Calculated properties

Task: estimate the WC result for TiMo5 intermetallic (Cmmm) (constrained to the HfMo5 lattice).
Answer: average DOS within approximately ±0.2 eV of the Fermi level 0.503 states/eV per atom

Q: What does r²SCAN give for Hf2VAl intermetallic (P4/mmm) (remark: doubtful: the cells may be in different spin or electronic states, so their differences needn't come from the stated change)?
A: The optical reflectivity at a wavelength of 589 nm is 50.93 %, the index of refraction n for 589 nm light is 4.199, the imaginary refractive index (589 nm) is 2.683, the index of refraction n for 193 nm light is 1.252 and the imaginary refractive index (193 nm) is 1.992.

Task: estimate the DFT-LDA result for potassium cadmium chromium bromide (KCdCrBr6) (P312) (biaxial ε∥ = +0.5%, (0001) plane).
Answer: maximum spin magnetic moment on a single atom 2.742 μB

Q: What does r2SCAN0 give for Zn2GePbP4 (I-4)?
A: The calculated band-gap energy is 1.82 eV.

Task: estimate the LAK result for C7Si (P-4m2).
Answer: atomic volume 6.8 Å³/atom

Task: estimate the rVV10 result for C10H6P4O4 (Fmmm) (remark: without LO-TO splitting).
Answer: highest Γ-point phonon frequency 3294 cm^-1

Task: estimate the r²SCAN result for In4AlPBi4 (Imm2).
Answer: atomic volume 34.1 Å³/atom

Q: What does r2SCAN+D3(BJ) give for ordered Hf0.5Ti0.5S0.5Se1.5 (Pm) (under +4.5% shear between [010] and [100])?
A: The total energy per atom referenced to zero strain is 1.801 meV atom⁻¹ and the shear stress is 0.553 GPa.

Task: estimate the PET-MAD-S 1.6+D3(BJ) (machine-learned potential) result for Hg3Zn3Se4Te2 (Cm).
Answer: atomic volume 27.5 Å³/atom

Q: What does DD-PBE0 give for β-TaNO (under 10 GPa)?
A: The calculated band-gap energy is 2.92 eV.
In experiments on TaNO (P21/c) at ambient pressure, the band gap is 2.4 eV (powder, diffuse reflectance).

Q: What does GGA-PBEsol give for chalcopyrite CuBSe2?
A: The strong-absorption edge at α = 10 × 10⁴ cm⁻¹ is 2.434 eV, the optical reflectivity at a wavelength of 589 nm is 35.04 %, the index of refraction n for 589 nm light is 3.900, the imaginary refractive index (589 nm) is 0.069, the index of refraction n for 193 nm light is 2.568 and the imaginary refractive index (193 nm) is 2.105.

Q: What does r²SCAN give for FeCo2Ni (P4/mmm)?
A: The formation energy from the elements is -0.07 eV atom⁻¹.

Q: What does PET-OMat-S (machine-learned potential) give for CuSc6TeSe (P-62c)?
A: The B0 is 72 GPa.

Q: What does r²SCAN give for W5Mo4Fe intermetallic (P4/mmm)?
A: The formation energy from the elements is 0.06 eV atom⁻¹.

Task: estimate the r2SCAN+rVV10 result for calcium cobalt germanide (CaCo2Ge2) (I4/mmm).
Answer: atomic volume 15.7 Å³/atom

Q: What does r2SCAN+D3(BJ) give for SnTe2 (P63mc) (-1.5% uniaxial strain along [0001])?
A: The unit-cell parameter a is 4.167 Å, the unit-cell edge length c is 12.54 Å, the crystal density is 6.582 g/cm3, the average nearest-neighbour interatomic distance is 2.968 Å, the min. Sn–1NN distance is 2.963 Å and the longest Sn bond length in the first coordination shell is 2.978 Å.